First-principles data

According to PBEsol, TiNiGe2 [Pmn21] has a volume of 14.3 Å³/atom.
At the WC level, NaBaPbReO6 [F-43m] shows a volume of 13.7 Å³/atom.
According to PBEsol, ZrTiSi2 [Pmn21] has a volume of 15.9 Å³/atom.
According to PET-OMAD-S (machine-learned potential), W2TiSnS8 [C2/m] has a volume of 19.8 Å³/atom.
According to vdW-DF-C09, CsSnBr3 [R-3m] has a volume of 37.5 Å³/atom.
According to PBE, LaTiO3 [I4/mcm] has a volume of 12.3 Å³/atom. As measured, LaTiO3 (Pm-3m) has a volume of 12.05 Å³/atom (diffraction).
According to PET-OMAD-S (machine-learned potential), SnGe2Se2Te [P3m1] has a volume of 24.7 Å³/atom.
At the PBE+D3 level, chalcopyrite CdSiAs2 shows a volume of 24.1 Å³/atom.
At the MACE-MPA-0 (machine-learned potential) level, CaSnO2 [P4mm] shows a volume of 19.1 Å³/atom.
At the PET-OMat-S (machine-learned potential) level, Co2Ni3 [Immm] shows a volume of 10.8 Å³/atom.
According to AM05, Ti3Co3Si2Ge [P-6] has a volume of 12.8 Å³/atom.
At the PBEsol level, BaNi2As2 [C2/m] shows a volume of 19.5 Å³/atom.
At the PW91 level, ordered Mg0.75Zn0.25O [Pm] shows a volume of 12.4 Å³/atom.
At the PET-OMAD-S (machine-learned potential) level, HfZrN [Pmn21] shows a volume of 15.4 Å³/atom.
According to MACE-MPA-0 (machine-learned potential), Pb3SnTe2S2 [P4/mmm] has a volume of 31.1 Å³/atom.
According to EAM (force field), D023 ZrAl3 has a volume of 18.5 Å³/atom. When ZrAl3 (I4/mmm) is measured, the volume is 17.34 Å³/atom (diffraction).